Simulation summary

1. monoclinic W₄Se₇Te in Cm, no. 8: PET-OMat-S+D3(BJ) (machine-learned potential) mean atomic volume 20.6 A^3/atom
2. hexagonal AlBNSb in P6̄m2, no. 187: PBE+D3(BJ) mean atomic volume 16.1 A^3/atom
3. tetragonal GaAl₆Sb₇ in I4̄m2, no. 119, (001) plane strained biaxially by -0.5%: GGA-PBEsol mean atomic volume 29.1 A^3/atom
4. L10 PdHg, (001) plane strained biaxially by +1.5%: WC mean atomic volume 17.2 A^3/atom; vs experiment: unstrained PdHg (P4/mmm): volume 16.95 Å³/atom (diffraction)
5. trigonal CdHgTe₂ in P3m1, no. 156, external pressure of 4 GPa: MACE-MPA-0+D3(BJ) (machine-learned potential) mean atomic volume 32.4 A^3/atom
6. WMo3Te8 in Pmm2, +0.8% biaxial strain in the (010) plane: rev-vdW-DF2 mean atomic volume 25.7 A^3/atom
7. BaSrO2 in Imma, P-1 order: DFT-LDA mean atomic volume 18.5 A^3/atom
8. tetragonal PtGe₃Se₃Te in P4/mmm, no. 123, uniaxial strain ε = -1% along [110]: PET-OMAD-S (machine-learned potential) mean atomic volume 20.9 A^3/atom